Computed values

Ag<sub>5</sub>BrI<sub>4</sub> (space group I4/mmm, tetragonal)
functional: DSH+SOC
theoretical energy band gap: 2.30 eV

MgAg<sub>2</sub>TiSe<sub>4</sub> (space group I-4, tetragonal), +2.25% shear, axes [110] and [001]
functional: TPSSh
theoretical energy band gap: 1.77 eV

CdZn<sub>4</sub>Se<sub>2</sub>Te<sub>3</sub> (space group R3m, rhombohedral), uniaxial ε_[1-100] = +2%, ε<sub>⊥</sub> = 0
functional: HISS+SOC
theoretical energy band gap: 1.15 eV

TiRu<sub>2</sub>Pt<sub>2</sub>Al<sub>3</sub> (space group P4mm, tetragonal)
functional: r²SCAN+SOC
theoretical energy band gap: 0.00 eV

NbNiCuIn (space group F-43m, cubic), using the HfNiCuIn cell parameters
functional: rSCAN
theoretical energy band gap: 0.00 eV

AlPS<sub>2</sub>Se<sub>2</sub> (space group P1, triclinic)
functional: GW (G0W0@HSE06)
theoretical energy band gap: 3.55 eV

TiZrSe<sub>4</sub> (space group P-3m1, trigonal)
functional: HSE06+D3(BJ)
remark: doubtful: the gap is so narrow that the bands may be crossed or inverted
theoretical energy band gap: 0.08 eV

CoCu<sub>4</sub>Sn (space group F-43m, cubic)
functional: HSEsol
remark: not the ground state
theoretical energy band gap: 0.00 eV

Hf2S (space group P63/mmc), +1.2% biaxial strain in the (10-10) plane
functional: r2SCAN
theoretical energy band gap: 0.00 eV

Al<sub>2</sub>Ga<sub>2</sub>TiO<sub>8</sub> (space group C2/m, monoclinic)
functional: HSE06
theoretical energy band gap: 4.40 eV

Ba<sub>2</sub>BiNbO<sub>6</sub> (space group R-3, rhombohedral)
functional: HLE17
theoretical energy band gap: 2.57 eV
measured: Ba2BiNbO6 (double perovskite, R-3): band gap 2.8 eV (film, 300 K, UV-vis-NIR absorption)

W2Ta2Si7Ge (space group I4mm)
functional: r²SCAN+SOC
theoretical energy band gap: 0.00 eV